We ran DFT-LDA on FeCo in Cmmm and found that its net moment is 2.2 μB/atom. In the lab, FeCo (phase not stated) shows a saturation moment per atom of 2.4 μB (293 K). When L21 SnMnNi₂ is calculated with DFT (PBEsol), the net moment is 1.0 μB/atom. In experiments on it, the net moment is 1.01 μB/atom. When the (112̄0) face of FeNi in P6̄m2 (7.4 Å thick film) is calculated with DFT (PBEsol), the net moment is 1.7 μB/atom. We ran DFT (PBE) on LiMgPdSn-type CoFeVSi and found that its net moment is 0.5 μB/atom. As measured, CoFeVSi (alloy, Fm-3m) has a saturation moment per atom of 0.525 μB (film, 10 K, saturation magnetisation). We ran DFT (PBEsol) on a film, in (010) orientation, of MnCrAs₂ (thickness t ≈ 12 Å (ordered-cell indices), Fe substitution at the outermost Cr sites) and found that its net moment is 0.9 μB/atom. We ran DFT (PBE) on the (001) surface of Ni in Fm-3m (14.1 Å film) and found that its net moment is 0.6 μB/atom. We ran DFT (PBE) on a (110) film of ZnCdO2 (about 9 Å thick ({100} on the underlying cubic axes), with Mn for the outermost Cd) and found that its net moment is 0.6 μB/atom. When the (112̄0) face of hexagonal CoMnGe in P6₃/mmc (4.1 Å thick film) is calculated with DFT (PBEsol), the net moment is 1.4 μB/atom.